DFT results

ordered Mg₀.₅Cd₀.₅BeSe₂ [P3m1] | SevenNet-l3i5+D3(BJ) (machine-learned potential) | bulk modulus B: 58 GPa
ZrTaCoNi3 [Cm], Cm order with 42% unlike pairs | EAM (force field) | bulk modulus B: 162 GPa
B2 nickel monoaluminide | EAM (force field) | bulk modulus B: 162 GPa [experiment: bulk modulus 158 GPa]
ZnSnBr₆ [R3̄] | PET-MAD-S 1.6 (machine-learned potential) | bulk modulus B: 29 GPa